Task: estimate the DFT (PBEsol) result for TiNbAlC [P-6m2].
Answer: lattice constant a 3.051 Å, lattice constant c 13.81 Å, density 5.364 g/cm³ and mean distance to the nearest neighbour 2.303 Å

Experiment gives unstrained ZnS (wurtzite 2H, P63mc) a density of 4.09 g/cm³ (X-ray density). Experiment gives unstrained ZnS (wurtzite, P63mc) a = 3.811, c = 6.234 Å (from (10-10) surface unit mesh, LEED intensity analysis).
Q: What does DFT (PBEsol) give for wurtzite ZnS [P63mc] (+1% uniaxial strain along [0001])?
A: The lattice constant a is 3.769 Å, the lattice constant c is 6.264 Å, the density is 4.199 g/cm³, the mean distance to the nearest neighbour is 2.319 Å, the shortest distance from Zn to its first shell of neighbours is 2.319 Å and the longest distance from Zn to its first shell of neighbours is 2.330 Å.

Q: What does DFT (PBEsol) give for ordered In0.5Ga0.5N [R-3m, #166]?
A: The lattice constant a is 3.134 Å, the lattice constant c is 15.43 Å, the density is 8.067 g/cm³, the mean distance to the nearest neighbour is 2.188 Å, the shortest distance from In to its first shell of neighbours is 2.291 Å and the longest distance from In to its first shell of neighbours is 2.291 Å.

Experimentally, unstrained Sn (grey, diamond, Fd-3m) has a density of 5.75 g/cm³ (298 K). Experimentally, unstrained Sn (α (gray tin, diamond cubic), Fd-3m) has a = 6.489 Å (298 K).
Q: What does DFT (PBEsol) give for diamond cubic elemental tin (+2% uniaxial deformation along [111])?
A: The lattice constant a is 6.563 Å, the density is 5.581 g/cm³, the mean distance to the nearest neighbour is 2.838 Å, the shortest distance from Sn to its first shell of neighbours is 2.838 Å, the longest distance from Sn to its first shell of neighbours is 2.855 Å and the mean transverse strain is -0.496 %.

Measurements on RbH (Fm-3m) find a = 6.04 Å (NaCl type (B1)) and a density of 2.6 g/cm³ (cubic, 298 K).
Q: What does DFT (PBEsol) give for rock-salt rubidium hydride?
A: The lattice constant a is 5.927 Å, the density is 2.759 g/cm³, the mean distance to the nearest neighbour is 2.963 Å and the mean distance from Rb to its 6 nearest neighbours is 2.963 Å.

Q: What does DFT (PBEsol) give for ordered Cd0.5Hg0.5S [P3m1, #156]?
A: The lattice constant a is 4.149 Å, the lattice constant c is 6.745 Å, the density is 6.228 g/cm³, the mean distance to the nearest neighbour is 2.533 Å, the shortest distance from S to its first shell of neighbours is 2.527 Å and the longest distance from S to its first shell of neighbours is 2.551 Å.

Experiment gives SiO2 (cristobalite, P41212) at ambient pressure a density of 2.26 g/cm³ (X-ray density, phase in fly ash sintered at 1200 C, X-ray diffraction). Experiment gives SiO2 (low-cristobalite, P41212) at ambient pressure a = 4.973, c = 6.95 Å (X-ray diffraction).
Q: What does DFT (PBEsol) give for low cristobalite (silicon dioxide) (P = 6 GPa)?
A: The lattice constant a is 4.681 Å, the lattice constant c is 6.301 Å, the density is 2.890 g/cm³, the mean distance to the nearest neighbour is 1.618 Å, the shortest distance from O to its first shell of neighbours is 1.618 Å and the longest distance from O to its first shell of neighbours is 1.623 Å.

Q: What does r2SCAN meta-GGA give for Pb2SnSSe2 [I4mm, #107]?
A: The lattice constant a is 4.288 Å, the lattice constant c is 18.33 Å, the density is 7.125 g/cm³ and the mean distance to the nearest neighbour is 2.884 Å.

In experiments on NiB (Cmcm), a = 2.925, b = 7.396, c = 2.966 Å (diffraction, on the paper's own axes). In experiments on NiB (CrB type, Cmcm) at ambient pressure, the density is 7.13 g/cm³.
Q: What does DFT (PBEsol) give for CrB-type nickel monoboride (P = 12 GPa)?
A: The lattice constant a is 2.844 Å, the lattice constant b is 7.233 Å, the lattice constant c is 2.932 Å, the density is 7.654 g/cm³, the mean distance to the nearest neighbour is 1.913 Å and the shortest distance from Ni to its first shell of neighbours is 2.054 Å.

As measured, LaAuGe (P63mc) has a = 4.462, c = 8.161 Å (diffraction).
Q: What does r2SCAN meta-GGA give for LaAuGe [P63mc]?
A: The lattice constant a is 4.490 Å, the lattice constant c is 8.216 Å, the density is 9.457 g/cm³, the mean distance to the nearest neighbour is 2.804 Å, the shortest distance from Au to its first shell of neighbours is 2.607 Å and the longest distance from Au to its first shell of neighbours is 2.607 Å.

When TaV2 (Fd-3m) at ambient pressure is measured, a = 7.16 Å (diffraction).
Task: estimate the DFT (PBEsol) result for C15 TaV2 (P = 6 GPa).
Answer: lattice constant a 6.988 Å, density 11.01 g/cm³, mean distance to the nearest neighbour 2.613 Å, shortest distance from Ta to its first shell of neighbours 2.897 Å, longest distance from Ta to its first shell of neighbours 3.026 Å and change in volume -2.656 %

Measurements on unstrained PdTe (NiAs type, P63/mmc) find a = 4.13, c = 5.66 Å (composition may deviate from nominal). Measurements on unstrained PdTe (kotulskite, nickeline type, P63/mmc) find a density of 9.18 g/cm³.
Task: estimate the DFT (PBEsol) result for kotulskite (PdTe) [P63/mmc] (-1.2% uniaxial strain along [0001]).
Answer: lattice constant a 4.175 Å, lattice constant c 5.546 Å, density 9.283 g/cm³, mean distance to the nearest neighbour 2.777 Å, shortest distance from Te to its first shell of neighbours 2.781 Å and longest distance from Te to its first shell of neighbours 2.781 Å

Experiment gives Sr2ZnN2 (I4/mmm) at ambient pressure a = 3.857, c = 12.935 Å (diffraction).
Task: estimate the DFT (PBEsol) result for Sr2ZnN2 [I4/mmm, #139] (P = 5 GPa).
Answer: lattice constant a 3.740 Å, lattice constant c 12.52 Å, density 5.095 g/cm³, mean distance to the nearest neighbour 2.078 Å, shortest distance from Sr to its first shell of neighbours 2.486 Å and longest distance from Sr to its first shell of neighbours 2.649 Å

Measurements on TiRu (Pm-3m) find a = 3.067 Å (B2).
Task: estimate the DFT (PBEsol) result for B2 TiRu [Pm-3m].
Answer: lattice constant a 3.045 Å, density 8.764 g/cm³ and mean distance to the nearest neighbour 2.637 Å

Q: What does r2SCAN meta-GGA give for Li6BiSb [Pmmn] (2 + 2 superlattice) (remark: doubtful)?
A: The lattice constant a is 4.670 Å.

As measured, Li2Se (Fm-3m) has a = 6 Å (fluorite, X-ray diffraction) and a density of 2.83 g/cm³ (fluorite, X-ray).
Task: estimate the DFT (PBEsol) result for antifluorite dilithium selenide [Fm-3m, #225].
Answer: lattice constant a 5.947 Å, density 2.932 g/cm³, mean distance to the nearest neighbour 2.575 Å and mean distance from Se to its 8 nearest neighbours 2.575 Å

Experiment gives ScAuSn (F-43m) at ambient pressure a = 6.419 Å (diffraction).
Q: What does DFT (PBEsol) give for half-Heusler ScAuSn [F-43m] (at 0.5 GPa)?
A: The lattice constant a is 6.410 Å, the density is 9.094 g/cm³, the mean distance to the nearest neighbour is 2.776 Å, the shortest distance from Au to its first shell of neighbours is 2.776 Å, the longest distance from Au to its first shell of neighbours is 2.776 Å and the change in volume is -0.464 %.

In experiments on unstrained C (graphite, P63/mmc), a = 2.46, c = 6.73 Å. In experiments on unstrained C (hex, P63/mmc), the density is 2.26 g/cm³.
Task: estimate the rev-vdW-DF2 result for hexagonal graphite (carbon) (biaxially strained by +1.2% in the (0001) plane).
Answer: lattice constant a 2.495 Å, lattice constant c 6.616 Å, density 2.237 g/cm³, mean distance to the nearest neighbour 1.440 Å, shortest distance from C to its first shell of neighbours 1.440 Å and longest distance from C to its first shell of neighbours 1.440 Å

When unstrained CaMg2Sb2 (Al2CaSi2 type, P-3m1) is measured, a = 4.66, c = 7.58 Å (X-ray diffraction) and the density is 3.95 g/cm³ (direct density measurement).
Task: estimate the DFT (PBEsol) result for CaMg2Sb2 [P-3m1, #164] (biaxially strained by -0.5% in the (0001) plane).
Answer: lattice constant a 4.620 Å, lattice constant c 7.485 Å, density 3.986 g/cm³, mean distance to the nearest neighbour 2.911 Å, shortest distance from Mg to its first shell of neighbours 2.834 Å and longest distance from Mg to its first shell of neighbours 2.914 Å

Q: What does DFT (PBEsol) give for GaAlBP3 [P3m1, #156]?
A: The lattice constant a is 3.629 Å, the lattice constant c is 9.100 Å, the density is 3.207 g/cm³ and the mean distance to the nearest neighbour is 2.163 Å.

In the lab, unstrained Pt2Al3 (Ni2Al3 type, P-3m1) shows a = 4.207, c = 5.173 Å (powder XRD with LaB6 standard). In the lab, unstrained Pt2Al3 (phase not stated) shows a density of 9.862 g/cm³ (phase stable below 1794 K, X-ray).
Task: estimate the DFT (PBEsol) result for Pt2Al3 [P-3m1] (+3% biaxial strain in the (0001) plane).
Answer: lattice constant a 4.333 Å, lattice constant c 5.091 Å, density 9.448 g/cm³, mean distance to the nearest neighbour 2.513 Å, shortest distance from Al to its first shell of neighbours 2.483 Å and longest distance from Al to its first shell of neighbours 3.076 Å

In the lab, Rb2PdF6 (Fm-3m) shows a = 8.57 Å (diffraction).
Task: estimate the r2SCAN meta-GGA result for Rb2PdF6 [Fm-3m, #225].
Answer: lattice constant a 8.515 Å, density 4.210 g/cm³ and mean distance to the nearest neighbour 2.166 Å

When KMgF3 (Pm-3m) is measured, a = 3.973 Å (perovskite) and the density is 3.15 g/cm³ (perovskite, single crystal, 293 K, bulk density).
Q: What does DFT (PBEsol) give for perovskite KMgF3 [Pm-3m]?
A: The lattice constant a is 3.984 Å, the density is 3.160 g/cm³, the mean distance to the nearest neighbour is 2.157 Å and the mean distance from K to its 12 nearest neighbours is 2.817 Å.

When TiSi (Pnma) is measured, a = 6.55, b = 3.64, c = 4.99 Å (published cell of synthetic TiSi, on the paper's own axes) and the density is 4.34 g/cm³ (orthorhombic, printed as specific gravity).
Task: estimate the DFT (PBEsol) result for FeB-type titanium monosilicide [Pnma, #62].
Answer: lattice constant a 6.455 Å, lattice constant b 3.621 Å, lattice constant c 4.964 Å, density 4.348 g/cm³ and mean distance to the nearest neighbour 2.468 Å